SevenNet-l3i5+D3(BJ) (machine-learned potential) gives the Zr_Si× defect (site 2 of 2) in HfZrSi2O8 (No. 119) (36 atoms per supercell, pure elements as reference) an E_form of 1.9 eV. LDA gives the (11-20) surface of AuCuSn2 (P312) (11.0 Å film) (remark: doubtful: it includes the strain energy of another functional's geometry) a specific surface energy of 0.9 J/m2. PBE+D3(BJ) gives the Se_Te× defect in WMoSe3Te (No. 156) (24 atoms per supercell, pure elements as reference) an E_form of -0.7 eV. PBE predicts that the (111) surface plane of CaF2-type CoSi2 (18.6 Å slab) has a computed bandgap energy of 0.0 eV. PBEsol predicts that the (001) surface plane of cadmium antimonide CdSb (No. 61) (17.1 Å slab) has an IP of 4.4 eV. PBE predicts that IrCo2Ni3Al6 (I4/mmm) has an electronic density of states near the Fermi level (within about 0.4 eV) of 0.504 states/eV per atom, a spin polarization near the Fermi level of -8.25 % and a maximum atom-resolved spin moment of 0.472 μ_B. PBE gives the Sn_P defect in In4AsP3 (No. 215) (1/12 substitution) an a-axis length of 6.058 Å, a mean dopant–neighbour distance over the 4 closest atoms of 2.773 Å and a change in cell volume per atom of 2.211 %. When MoSSe (P3m1) is measured, the optical gap is 1.78 eV (film, 1 layer, 0 K, photoluminescence of the neutral exciton). HSE06@PBE gives the V_Se× defect (site 2 of 3) in MoSSe (No. 8) (supercell size: 27 atoms) (remark: doubtful) a computed widest gap in the density of states around EF of 0.853 eV. PBEsol predicts that Se substituting for S in KFeS2 (C2/c) (1 in 16) has a maximum atom-resolved spin moment of 2.689 μ_B. rev-vdW-DF2 predicts that a two-dimensional crystal of 10H-PbI2 (No. 156) (2-layer) has an IP of 6.4 eV. PET-OMat-S (machine-learned potential) gives the V_In× defect in Ba4In2S5Te2 (No. 127) (26 atoms per supercell, pure elements as reference) an E_form of 4.2 eV. r2SCAN gives a neutral Si vacancy (site 4 of 4) in WMo3Si8 (C2/m) (36-atom cell, from the pure elements) an E_form of 3.0 eV. PBE+D3(BJ) predicts that Sb4S3Se3 (Pm) has an a-axis length of 11.14 Å, a cell length b of 3.917 Å and a cell length c of 11.43 Å. LDA predicts that a two-dimensional crystal of MnBi2Se2Te2 (No. 166) (2-layer) has a cleavage energy of 0.3 J/m2. LDA predicts that a two-dimensional crystal of SnGeSSe (No. 26) (1-layer) has an average electron effective mass of 0.52 m_e. PBEsol gives the Mg_Li defect in lithium silver chloride LiAgCl2 (No. 166) (1/7 substitution) an a-axis length of 3.669 Å, a cell length c of 22.16 Å, a mean dopant–neighbour distance over the 6 closest atoms of 2.488 Å and a change in cell volume per atom of 1.403 %. r2SCAN predicts that the (100) surface plane of WMo5 intermetallic (No. 10) (10.8 Å slab) has a specific surface energy of 3.2 J/m2. revPBE predicts that a (001) film of Sc2InN3 (about 10 Å thick ({110} on the underlying cubic axes), with Ga for the outermost Sc) has a vacuum work function of 4.8 eV. PBEsol predicts that the (11-20) surface plane of lithium niobium bismuth oxide Li2NbBiO6 (No. 148) (5.2 Å slab) has an EA of 5.6 eV. PBE gives the (101) surface plane of Bi2O2Se (No. 139) (3.7 Å slab) an EA of 3.5 eV. HSE06@PBE gives a two-dimensional crystal of WMoSSe3 (No. 8) (1-layer) (remark: doubtful) an IP of 5.3 eV. HSE06@PBE predicts that the (010) surface plane of GeSi2N4 (No. 11) (7.5 Å slab) has a computed bandgap energy of 2.2 eV. MACE-MPA-0 (machine-learned potential) gives Mo4S3Te5 (No. 6) (remark: doubtful: it includes the strain energy of another functional's geometry) a ΔHf of -0.4 eV/atom. PBEsol gives a thin (100)-oriented layer of Al3P2As (t_film ≈ 8 Å, surface ∥ parent {110}_cubic, outermost As → N) an EA of 4.0 eV.